When W_Zr in HfZr₂TiSi₈ in #38 (1 out of 8) is calculated with HSE, the ΔE_sub is 2.9 eV. We ran r²SCAN on a (110)-oriented surface of WPd₅Cu₄ in #123 (d_slab = 7.9 Å) and found that its E_surf is 1.9 J/m². When the (101) surface of Ba3Ni2O6 in I4/mmm (3.8 Å film) is calculated with PBEsol+SOC, the theoretical energy gap is 0.0 eV. We ran r²SCAN+SOC on neutral V_In (site 6 of 6) in In₆Al₂N₅P₃ in #8 (32-atom simulation cell, with respect to the elemental phases) (remark: doubtful: it includes the strain energy of another functional's geometry) and found that its energy of formation is 5.9 eV. When Br substituting for O (3-fold site) in SrCuO2 in Cmcm (1 in 16) is calculated with r²SCAN, the mean density of states in a window of roughly ±0.4 eV centred on EF is 0.196 states/eV per atom. We ran MS1 on Si substituting for Au in AuIn2 in Fm-3m (1 in 8) and found that its mean density of states in a window of roughly ±0.4 eV centred on EF is 0.335 states/eV per atom. We ran HISS on a (001)-oriented surface of orthorhombic perovskite NaFeF₃ (d_slab = 8.1 Å) (remark: doubtful: it includes the strain energy of another functional's geometry) and found that its E_surf is 0.5 J/m². When a (112̄0)-oriented surface of Cd₂HgZn₂Se₅ in #160 (d_slab = 8.3 Å) is calculated with r²SCAN, the E_surf is 0.3 J/m². We ran GGA-PBEsol on Pd_Al in Mn₂AlB₂ MAB phase (1 out of 5) (remark: doubtful: it relaxed to a cell whose proportions differ from the given one's by over 8%) and found that its ΔE_sub is 0.8 eV. We ran r²SCAN+SOC on neutral V_Zn in Ba₄Mg₃Zn in #123 (32-atom simulation cell) and found that its mean density of states in a window of roughly ±0.4 eV centred on EF is 0.940 states/eV per atom. When NbMoPt4 in Pmmm is calculated with PET-OMat-S (machine-learned potential) (remark: without LO-TO splitting), the ω_max(Γ) is 204 cm⁻¹. When Ag₂Cu₃NiSn₂ in #6 is calculated with r²SCAN, the lattice parameter a is 4.798 Å, the lattice constant b is 4.403 Å and the c is 5.826 Å. We ran HSE on Li_Al in 2H delafossite AgAlO₂ (1 out of 8) and found that its theoretical largest gap near EF is 2.208 eV, its theoretical energy separation between the highest filled and lowest empty states is 0.052 eV, its total spin moment ms of the cell is 2 Bohr magnetons and its max. atomic spin moment ms is 0.184 Bohr magnetons. Measurements on AgAlO2 (Pna21) find an optical gap of 2.8 eV (give or take 0.1, at an unstated temperature, by diffuse reflectance, on a powder). When Ni₃Cu₃Al₂ in #156 is calculated with r²SCAN, the mean density of states in a window of roughly ±0.4 eV centred on EF is 0.632 states/eV per atom, the spin polarization ratio near the Fermi energy is -43.86 % and the max. atomic spin moment ms is 0.799 Bohr magnetons. When neutral V_Y in YPt₄GaAl₂ in #166 (32-atom simulation cell, with respect to the elemental phases) is calculated with r²SCAN, the energy of formation is 5.7 eV. We ran r²SCAN on Al_Fe (next to 5 Co and 3 Fe) in Fe₅Co₃ in #166 (1 out of 20) and found that its ΔE_sub is -0.4 eV. We ran r²SCAN on Ti_Hf in HfWSi in #62 (1 out of 8) and found that its lattice parameter a is 6.883 Å, its lattice constant b is 3.487 Å, its c is 8.143 Å, its average distance from the dopant site to its 15 nearest neighbors is 3.050 Å and its relative change in volume per atom is -0.909 %. When a (110)-oriented surface of TiRhAs in #216 (d_slab = 8.2 Å) is calculated with MS2 (remark: doubtful: it includes the strain energy of another functional's geometry), the E_surf is 1.9 J/m². When Si_As (next to 3 Ga and 1 In) in In₃GaPAs₃ in #156 (1 out of 12) is calculated with r²SCAN, the lattice parameter a is 4.181 Å, the c is 13.88 Å, the average distance from the dopant site to its 4 nearest neighbors is 2.482 Å and the relative change in volume per atom is -0.367 %. We ran LDA on a nanosheet of Co₂NiTe₆ in #162 (2L) and found that its cleavage energy Ecl is 0.6 J/m². We ran GGA-PBEsol on NaZn₂InS₄ in #8 and found that its bulk modulus B is 46 GPa. We ran HSE on SrCa₃Zn₂ in #99 and found that its mean density of states in a window of roughly ±0.2 eV centred on EF is 0.685 states/eV per atom. We ran GGA-PBEsol on the (110) surface of Pd3Ni7 in C2/m (10.4 Å film) and found that its net spin moment is 0.6 Bohr magnetons per atom. When neutral V_La (20-fold site) in LaPt₅Sb in #2 (42-atom simulation cell, with respect to the elemental phases) is calculated with GGA-PBEsol, the energy of formation is 6.1 eV.